Simulation summary

When tetragonal TiWRh2 [P4/mmm, #123] (biaxial ε∥ = +1.6%, (001) plane) is calculated with GGA-PBEsol, the density of states within about 0.2 eV of the Fermi level is 0.897 states/eV per atom, the mean Fermi velocity is 3.625 10⁵ m/s, the energy relative to the unstrained cell is 8.648 meV/atom and the mean in-plane stress, positive in tension is 6.120 GPa.

When Si3C [P3m1] (at 1.5 GPa) is calculated with BLYP, the density of states within about 0.4 eV of the Fermi level is 0.231 states/eV per atom.

We ran GGA-PBE on Bi2FeAlO6 [R3] (-1.2% uniaxial strain along [1-100]) (remark: not the ground state) and found that its largest spin moment on one atom is 3.930 μB, its energy relative to the unstrained cell is 0.716 meV/atom and its uniaxial stress, positive in tension is -1.586 GPa.

When cubic PtCuAl [F-43m, #216] is calculated with RPBE, the volume is 16 Å³/atom.

When rock salt BP is calculated with SevenNet-l3i5 (machine-learned potential), the energy relative to the wurtzite structure is 1188 meV/atom.

We ran HSE03 on trigonal ordered SnS1.25Se0.75 [P3m1, #156] (biaxial ε∥ = +2%, (0001) plane) and found that its calculated smallest direct gap is 1.256 eV. In the lab, unstrained SnS1.25Se0.75 (alloy, P-3m1) shows an optical gap of 1.71 eV (300 K, piezoreflectance).

We ran MACE-MPA-0 (machine-learned potential) on BaPb2Sn3O9 [P4/mmm] (+2% biaxial strain in the (001) plane) and found that its energy relative to the unstrained cell is 9.137 meV/atom and its mean in-plane stress, positive in tension is 4.941 GPa.

When trigonal TiSSe [P3m1, #156] is calculated with rev-vdW-DF2, the density of states within about 0.2 eV of the Fermi level is 0.279 states/eV per atom.

When monoclinic ordered Zr0.5Ti0.5Si [P21/m, #11] (biaxial ε∥ = +3%, (100) plane) is calculated with WC, the calculated band gap is 0.0 eV.

We ran PBE+U on NaCrO2 [C2/m] and found that its largest spin moment on one atom is 2.887 μB.

We ran DFT-LDA on Mn2Pd3Ni3 [P-4m2] and found that its volume is 12 Å³/atom.

When rhombohedral CdIn4As4S [R3m, #160] is calculated with MACE-MPA-0 (machine-learned potential), the volume is 29 Å³/atom.

We ran rigid-ion Morse (force field) on Ba2SrZr3O9 [P4/mmm] and found that its shear modulus (Hill average) is 102.5 GPa, its Young's modulus (Hill average) is 258.5 GPa, its Poisson's ratio (Hill average) is 0.262, its longitudinal speed of sound in a polycrystal is 7.336 km/s, its transverse speed of sound in a polycrystal is 4.169 km/s and its elastic Debye temperature is 563.9 K.

When cubic Mg4SnN4 [P-43m, #215] is calculated with PET-OMAD-S (machine-learned potential), the longitudinal speed of sound in a polycrystal is 7.545 km/s, the transverse speed of sound in a polycrystal is 4.460 km/s and the elastic Debye temperature is 623.7 K.

We ran PET-OMat-S (machine-learned potential) on orthorhombic Th3Tl5 [Cmcm, #63] and found that its formation energy is -0.2 eV/atom.

We ran PET-OMAD-S+D3(BJ) (machine-learned potential) on monoclinic WMo3S6Se2 [Cm, #8] and found that its shear modulus (Hill average) is 48.97 GPa, its Young's modulus (Hill average) is 121.6 GPa and its Poisson's ratio (Hill average) is 0.241.